DFT results

At the LC-ωPBE level, monoclinic Cu2HgGeS2Te2 (C2) shows a volume of 23.0 Å³ per atom. According to r2SCAN meta-GGA, tetragonal MgB2GeN4 (I-42m) has a volume of 8.5 Å³ per atom. According to PBEsol+D3(BJ), hcp Ar (P63/mmc) (at 4 GPa) has a volume of 24.8 Å³ per atom. At the WC level, tetragonal NiAu3 (P4/mmm) shows a volume of 15.7 Å³ per atom. According to HISS, Ta5Ru (Cmmm) has a volume of 17.1 Å³ per atom. According to DFT (PBEsol), tetragonal ordered Ta0.5Nb0.5Co3Al2 (I4/mmm) has a volume of 12.0 Å³ per atom. At the DFT (PBEsol) level, tetragonal CaWSe2O2 (I4_1) shows a volume of 19.5 Å³ per atom. Measurements on Ti2Pd (I4/mmm) find a volume of 16.00 Å³/atom (diffraction). According to r2SCAN meta-GGA, MoSi2-type Ti2Pd (I4/mmm) has a volume of 15.9 Å³ per atom. At the PBEsol+D3(BJ) level, trigonal BaCa2Bi2 (P-3m1) shows a volume of 37.3 Å³ per atom. According to r2SCAN meta-GGA, cubic MgTaRh2 (Fm-3m) has a volume of 15.3 Å³ per atom. According to OFR2, CaGe (Cmcm) has a volume of 24.0 Å³ per atom. At the PET-MAD-S 1.6+D3(BJ) (machine-learned potential) level, triclinic Li2CaMgBr4Cl2 (P1) (-2% uniaxial strain along [010]) shows a volume of 23.9 Å³ per atom.